First-principles data

Crystal & Symmetry & System & Method & Result & lab value \\
\hline
PoBiBr & No. 156 & - & PET-MAD-S 1.6+D3(BJ) (machine-learned potential) & volume 35 Å³/atom & - \\
BaAgAl2 & No. 166 & on the lattice of BaAgZn2 & r²SCAN & density of states within about 0.2 eV of the Fermi level 0.787 states/eV per atom; mean Fermi velocity 3.925 10⁵ m/s & - \\
CdPtPd2 & No. 123 & - & PET-OMat-S (machine-learned potential) & bulk modulus 152 GPa & - \\
Ta5Cd2C3 & No. 166 & - & PET-OMAD-S (machine-learned potential) & shear modulus (Hill average) 81.98 GPa; Young's modulus (Hill average) 210.1 GPa; elastic constant C11 280.9 GPa; elastic constant C12 93.70 GPa; elastic constant C13 114.8 GPa; elastic constant C33 234.6 GPa & - \\
ScB2N3 & No. 176 & - & r²SCAN+SOC & hole mass (harmonic mean over directions) 1.104 m_e & - \\
ScCdIn2 & No. 123 & - & optPBE-vdW & density of states within about 0.2 eV of the Fermi level 0.392 states/eV per atom; mean Fermi velocity 7.133 10⁵ m/s & - \\
CaSc2FeS6 & R-3 & - & r²SCAN & volume 21 Å³/atom & - \\
CaWSe4 & I41/a & - & r²SCAN & formation energy -0.8 eV/atom & - \\
Mg2InN & No. 166 & - & PET-OMat-S (machine-learned potential) & lowest optical phonon at the zone centre (negative if imaginary) 40.68 cm⁻¹ & - \\
Pt5Zn3 & No. 55 & on the lattice of Pt5Al3 & HSE06 & density of states within about 0.4 eV of the Fermi level 0.383 states/eV per atom & - \\
C40 NbSi2 & - & - & PBEsol & volume 14 Å³/atom & volume = 14.60 Å³/atom (diffraction) \\
AsS2 & C2/m & - & HSE06+D3 & calculated band gap 1.6 eV & - \\
Mg2Lu2Pt3 & No. 166 & - & PET-OMat-S (machine-learned potential) & elastic constant C44 31.20 GPa; Poisson's ratio (Hill average) 0.344; longitudinal speed of sound in a polycrystal 3.446 km/s; transverse speed of sound in a polycrystal 1.681 km/s; elastic Debye temperature 206.2 K & - \\
Tl2SnF2Cl4 & C2/m & +2% biaxial strain in the (001) plane, other dimensions held & vdW-DF-cx & hole mass (harmonic mean over directions) 0.828 m_e & - \\
MnAu9Ni2 & No. 123 & - & PBEsol & magnetic moment 0.4 μB/atom & - \\
Co3Ni & No. 166 & -3% biaxial strain in the (0001) plane & LDA+SOC & magnetic moment 1.3 μB/atom & - \\